DFT results

CaC2-type strontium carbide; hybrid DFT (HSE06); calculated electronic band gap: 2.97 eV
Ti4CuO2 (P2_1/m), spin-paired calculation; DFT (r2SCAN); calculated electronic band gap: 0.00 eV
MgHgZn2S4 (I-42m); r²SCANh; calculated electronic band gap: 2.69 eV
BaLuCuS3 (Cmcm); hybrid DFT (HSE06); calculated electronic band gap: 2.07 eV
PbPdF6 (R-3); hybrid DFT (HSE06); calculated electronic band gap: 3.42 eV
CaZrGeO5 (P-1); hybrid DFT (HSE06); calculated electronic band gap: 5.63 eV
La2O2Te (lanthanum oxytelluride) (P-3m1); hybrid DFT (HSE06); calculated electronic band gap: 2.05 eV
CsSrSiO3(OH) (P2_1); r²SCANh; calculated electronic band gap: 5.38 eV
CaLaNi (Cmcm); DFT (r2SCAN); calculated electronic band gap: 0.00 eV
FeCo2 (P4/mmm); DFT (r2SCAN); calculated electronic band gap: 0.00 eV
AgAlGeSe4 (I-4); hybrid DFT (HSE06); calculated electronic band gap: 2.46 eV [expt.: AgAlGeSe4 (phase not stated): optical gap 2.02 eV (298 K)]
rutile germanium dioxide, start: r²SCAN; GW (G0W0 from r²SCAN); calculated electronic band gap: 4.40 eV [expt.: band gap 4.68 eV (rutile)]
BaSn3O4 (R3m); hybrid DFT (HSE06); calculated electronic band gap: 1.89 eV
CaCdO2 (P4/mmm); hybrid DFT (HSE06); calculated electronic band gap: 1.79 eV [expt.: Cd0.5Ca0.5O (alloy, Fm-3m): optical gap 2.83 eV]
bcc sulfur hexafluoride; rev-vdW-DF2; calculated electronic band gap: 5.88 eV
HgVO3 (P-1); hybrid DFT (HSE06); calculated electronic band gap: 2.74 eV
InGeS3 (R-3); hybrid DFT (HSE06); calculated electronic band gap: 2.24 eV
Pb2ScSbO6 (lead scandium antimonate) (C2/c); hybrid DFT (HSE06); calculated electronic band gap: 3.88 eV
Mg2InN (Cmcm); hybrid DFT (HSE06); calculated electronic band gap: 0.00 eV
Zn2GaO2N (P6_3mc); an optimally tuned hybrid with spin-orbit coupling; calculated electronic band gap: 2.95 eV
Ba4SI3 (P2/c); DFT-PBEsol; calculated electronic band gap: 0.00 eV
CsPb3Bi (I4mm); DFT (r2SCAN); calculated electronic band gap: 0.00 eV
sudovikovite (platinum diselenide); optB86b-vdW; calculated electronic band gap: 0.00 eV [expt.: PtSe2 (1T, P-3m1): band gap 0.62 eV (film, bilayer, scanning tunneling spectroscopy)]
fergusonite lutetium tantalate (C2/c); DD-RSH-CAM with spin-orbit coupling; calculated electronic band gap: 6.93 eV